Calculated properties

crystal & symmetry & case & theory & computed electronic band gap [eV] & measured \\
\hline
MgO2 & Pa-3 & (110) surface, 6.8 Å film & r2SCAN+D3(BJ)-ATM & 3.1 & MgO2 (Pa-3): optical gap = 4.41 eV (nanostructure, UV-Vis absorption) \\
DyAgSn & P6$_3$mc & - & HSE & 0.0 & - \\
PtPd$_5$GeSi$_2$ & Amm2 & (010) face, 5.6 Å thick layer & v2-sregTM & 0.0 & - \\
LiInSi$_2$O$_6$ clinopyroxene & - & - & HSE12 & 6.2 & - \\